Calculated properties

crystal  space group  system  theory  average volume per atom [Å^3/atom]  experiment
Sn<sub>3</sub>SSe<sub>3</sub>Te<sub>2</sub>  P3m1  -  r2SCAN+rVV10  27.8  -
V4Al3  I4/mmm  -  r²SCAN  14.2  -
Nb<sub>10</sub>PdPt  C2/m  -  r2SCAN+SOC  17.4  -
CsNa<sub>2</sub>Sb  Fm-3m  -  OFR2  31.4  -
GeI3  R-3  +3% biaxial strain in the (10-10) plane  HSE06+D3  49.0  -
TaNb<sub>3</sub>P<sub>4</sub>  P2<sub>1</sub>/m  at 3 GPa  MACE-MPA-0 (machine-learned potential)  15.8  -
Nb<sub>2</sub>CrPt<sub>9</sub>  P6<sub>3</sub>/mmc  -  PBE  15.8  -
C<sub>3</sub>H<sub>3</sub>IO<sub>2</sub>  Cmce  at 0.5 GPa  r2SCAN+rVV10  12.6  C3H3IO2 (Cmce) at ambient pressure: volume 13.97 Å³/atom (213 K, diffraction)
ScPtPd<sub>2</sub>  P4/mmm  -  r²SCAN  15.7  -
RuRh8  I4/mmm  -  r²SCAN  13.7  -
MoMnAs  P-43m  +1.5% uniaxial strain along [110]  PET-OMat-S (machine-learned potential)  15.8  -
Cu<sub>2</sub>CdSiSe<sub>4</sub>  I-42m  -  vdW-DF2  25.4  -